DFT results

Q: What does PBEsol give for Mn2NiGaN [P4/mmm] (+5.4% shear strain between [001] and [100])?
A: The density of states within about 0.2 eV of the Fermi energy is 0.549 states/eV per atom, the spin polarization near EF is -1.20 %, the highest spin moment of any atom is 1.614 μB, the E_strain is 6.384 meV per atom and the shearing stress is 3.742 GPa.

Q: What does GW (G0W0 from PBE) give for Zn2SSe [P3m1]?
A: The theoretical lowest direct bandgap is 2.693 eV.

Q: What does PBEsol give for NiAgMn6 [P4/mmm] (remark: doubtful)?
A: The crystallographic density Dx is 9.230 g/cc, the average distance from each atom to its closest neighbor is 2.445 Å, the length of lattice vector a is 3.532 Å, the unit cell dimension c is 7.156 Å and the mean Ag-site bond distance (CN = 12) is 2.568 Å.

Task: estimate the PBE0 result for MgNa2Se2 [Ibam] (uniaxial strain ε = -1.2% along [001]).
Answer: theoretical lowest direct bandgap 3.811 eV

Task: estimate the PBE result for AlMn2O4 [Imma] ((001) plane strained biaxially by +1%) (remark: doubtful).
Answer: density of states within about 0.4 eV of the Fermi energy 0.344 states/eV per atom

As measured, YLiCs2Cl6 (Fm-3m) has a band gap of 7.5 eV (estimate from optical spectroscopy).
Q: What does r2SCAN give for CLYC (YLiCs2Cl6)?
A: The theoretical lowest direct bandgap is 5.473 eV.

Q: What does PBE give for Zr5CN4 [R-3m]?
A: The atomic volume is 12.3 Å3/atom.

Q: What does SevenNet-0 (machine-learned potential) give for NbP [I4_1md] ((110) plane strained biaxially by +3%)?
A: The E_strain is 23.69 meV per atom and the direction-averaged in-plane stress σip (positive for tension) is 7.376 GPa.

Q: What does LDA give for WReS4 [P-6m2]?
A: The atomic volume is 16.6 Å3/atom.

Q: What does r2SCAN give for ThCN [C2/m] ((100) plane strained biaxially by -1%)?
A: The atomic volume is 16.8 Å3/atom.

Q: What does MACE-MPA-0 (machine-learned potential) give for Sn3GeO8 [R-3]?
A: The atomic volume is 10.8 Å3/atom.

Q: What does PBEsol give for Al2AsSb [R3m] (uniaxial strain ε = -1% along [11-20])?
A: The min. optical phonon freq. at Γ (imag. as negative) is 55.31 1/cm.

Q: What does PBE give for Ag2InGaS4 [I-4] (-2.4% uniaxial strain along [001])?
A: The E_strain is 1.269 meV per atom and the uniaxial stress σ (positive in tension) is -0.671 GPa.

Task: estimate the RPBE result for MgGeSi2P4 [I-4].
Answer: density of states within about 0.2 eV of the Fermi energy 0.202 states/eV per atom

Q: What does r2SCAN give for PdMn3 [Pmm2]?
A: The density of states within about 0.2 eV of the Fermi energy is 1.169 states/eV per atom and the ⟨vF⟩ is 2.385 10⁵ m/s.

Q: What does PBE give for Si3C2Sn [P3m1] (under biaxial strain of +2.4% in the (0001) plane, other dimensions fixed) (remark: doubtful)?
A: The density of states within about 0.2 eV of the Fermi energy is 0.056 states/eV per atom.

Task: estimate the SCAN result for NbS2 [P-3m1] (at 8 GPa).
Answer: density of states within about 0.2 eV of the Fermi energy 0.427 states/eV per atom and ⟨vF⟩ 6.000 10⁵ m/s

Experiment gives WSSe (P3m1) an optical gap of 1.84 eV (film, 1 layer, photoluminescence band centre).
Q: What does HSE06 give for WSSe [P-6m2] ((0001) plane strained biaxially by -1%)?
A: The theoretical band gap Eg is 1.42 eV.

Q: What does GFN1-xTB (tight binding) give for MoW2NbS8 [P3m1]?
A: The atomic volume is 17.0 Å3/atom.

Task: estimate the PBE result for HgBaGeSe4 [Ama2] (under +3.6% shear between [001] and [010]).
Answer: mh* (harmonic average over directions) 0.812 m0, E_strain 2.259 meV per atom and shearing stress 0.639 GPa

Task: estimate the RPBE result for C15 ZrCo2 [Fd-3m].
Answer: density of states within about 0.2 eV of the Fermi energy 1.248 states/eV per atom, spin polarization near EF -33.06 % and highest spin moment of any atom 0.601 μB

Q: What does r2SCAN give for LaLuSc2O6 [P-3m1] (+0.5% biaxial strain in the (0001) plane)?
A: The atomic volume is 14.2 Å3/atom.

Task: estimate the r2SCAN result for Ga3NAs2 [I-4m2] (at the lattice parameters of Al3NAs2).
Answer: Hill shear modulus 49.03 GPa, VRH Young's modulus 128.7 GPa, c11 206.1 GPa, c12 55.62 GPa, c13 86.66 GPa and c33 159.5 GPa

Q: What does PBEsol give for InCuF4 [R-3m]?
A: The ΔEf is -1.86 eV/atom.